compound, symmetry, case, experiment, method, remark, work function φ [eV]
1T-PdSe2, P-3m1, "(11-20) surface, 7.5 Å film", "PdSe2 (puckered pentagonal layered, Pbca): work function 4.88 eV (film, 20 layers, Kelvin probe force microscopy)", HISS, -, 5.0
Zr2NbIn, -, "film with its surfaces parallel to the (110) planes, about 12 Å thick", -, PBEsol, -, 4.3
CaPtAuAl2, No. 129, "(100) surface plane, 8.6 Å film", -, MVS, -, 3.9
Mn3Ge, P63/mmc, "(10-11) surface, 12.0 Å film", -, HSE06, doubtful, 3.9
LaYSbO2, No. 107, "(100) surface plane, 7.8 Å film", -, r²SCAN, doubtful, 3.2
ScZr8, -, "(10-10) film, about 7 Å thick ({11-20} on the underlying hexagonal axes)", -, mBEEF, -, 4.1
CaGe2As2, No. 166, "two-dimensional (2D) nanosheet, 3 layers", -, MS-PBEl, doubtful, 3.8
PdNi4Cu4, No. 139, "(001) surface plane, 5.3 Å film", -, r²SCAN, -, 4.8
FeIr4Zn, -, "film with its surfaces parallel to the (110) planes, about 8 Å thick", -, BEEF-vdW, not the ground state, 5.3
Ru4Ir4Ni, No. 139, "(001) surface plane, 7.5 Å film", -, optB88-vdW, -, 5.2
TiTa2W4, No. 12, "(001) surface plane, 7.1 Å film", -, PBEsol, -, 4.1
TaSiTe, No. 129, "two-dimensional (2D) nanosheet, 2 layers", -, LDA, -, 4.5